compound	symmetry	case	functional	formation energy [eV per atom]	lab value
monoclinic K2Cd2O3	P21/c	-	r²SCAN	-1.29	-
sillimanite (Al2SiO5)	-	-	r²SCAN	-3.20	formation enthalpy -623.7 kcal/mol (sillimanite, 291 K)
Heusler Co2FeGe	Fm-3m	-	r²SCAN	-0.20	formation enthalpy -46.39 kJ/mol, or -0.1202 eV/atom (powder, 298 K, high-temperature direct synthesis calorimetry)
triclinic LiAl7Ti8N16	P-1	-	r²SCAN	-1.57	-
monoclinic KV4O9	Pc	-	r2SCAN+U	-2.40	-
orthorhombic Zn8ScIn8Al7O32	Fmm2	-	r2SCANh	-2.28	-
Pr2ZnAl	P4/mmm	-	r²SCAN	-0.35	-
monoclinic Ba4Cu	C2/m	-	optB86b-vdW	0.00	-
2H-BaCoO3	-	-	r2SCAN+rVV10	-2.12	-
orthorhombic Sb2Se2S	Pnma	-	r2SCAN+rVV10	-0.29	-
RbTlO	C2/m	-	optB86b-vdW	-1.06	-
orthorhombic PdSc7Hf16N16	Fmmm	spin-unpolarized	r²SCAN	-1.51	-